Simulation summary

In the lab, unstrained Mg2SiO4 (Pnma) shows a volume of 10.34 Å³/atom (diffraction). Within MS2, Mg2SiO4 (No. 164) (-0.8% (0001) biaxial strain) is found to have a volume of 10.2 Å^3/atom. C6H6Se4 (P21) was studied in r2SCAN+D3(BJ), where its volume equals 13.9 Å^3/atom. Measurements on unstrained TiPbO3 (I4/m) find a volume of 14.65 Å³/atom (293 K, diffraction). PX-phase TiPbO3 (ε_[001] = -1.2%, uniaxial) was studied in MACE-MPA-0 (machine-learned potential), where its volume equals 15.4 Å^3/atom. IrCo3Ge4 (No. 12) was studied in hybrid DFT (HSE06), where its volume equals 13.7 Å^3/atom. LaLi2RbCl6 (No. 148) was studied in DFT (PBEsol), where its volume equals 30.0 Å^3/atom. Sn3Cu7Pd2 (No. 156) was studied in DFT (PBEsol), where its volume equals 14.4 Å^3/atom. Experiment gives C5H12O4 (I-4) at ambient pressure a volume of 7.49 Å³/atom (15 K, diffraction). pentaerythritol (C5H12O4) (8 GPa) was studied in rVV10, where its volume equals 6.1 Å^3/atom. Within SevenNet-l3i5 (machine-learned potential), ordered Tl2Se2.5Te0.5 (No. 87) is found to have a volume of 29.4 Å^3/atom. In2AlP2As (P3m1) (-1.6% biaxial strain in the (0001) plane) was studied in hybrid DFT (HSE06), where its volume equals 24.1 Å^3/atom. Within SevenNet-0 (machine-learned potential), AlCoIrMn (No. 129) is found to have a volume of 13.1 Å^3/atom. SnAlAgTe4 (No. 82) was studied in DFT (PBEsol), where its volume equals 32.0 Å^3/atom. Within optPBE-vdW, ZnPbSrSb2 (No. 36) is found to have a volume of 31.5 Å^3/atom.